How well do first-principles methods describe CaAu2O4 (I41/a)?

Volume: calculated: r2SCANh 12.91 Å³/atom; PW91 13.34 Å³/atom; r2SCAN+rVV10 12.79 Å³/atom; DFT (PBE) 13.47 Å³/atom; revPBE 13.83 Å³/atom; r2SCAN+U 13 Å³/atom; hybrid DFT (HSE06) 13.02 Å³/atom; HISS+SOC 12.85 Å³/atom; r2SCAN+D3(BJ) 12.81 Å³/atom; PET-OMat-S (machine-learned potential) 13.49 Å³/atom; MACE-MPA-0 (machine-learned potential) 13.58 Å³/atom; DFT (r2SCAN) 13 Å³/atom; B3LYP 13.54 Å³/atom; DFT (PBEsol) 12.83 Å³/atom | expt.: 12.86 Å³/atom (diffraction)
Lattice constant a: calculated: DFT (PBEsol) 5.983 Å; hybrid DFT (HSE06) 6.028 Å; DFT (r2SCAN) 6.011 Å | expt.: 5.987 Å (single crystal, single-crystal structure refinement)
Lattice constant c: calculated: DFT (PBEsol) 10.04 Å; DFT (r2SCAN) 10.07 Å; hybrid DFT (HSE06) 10.04 Å | expt.: 10.043 Å (single crystal, single-crystal structure refinement)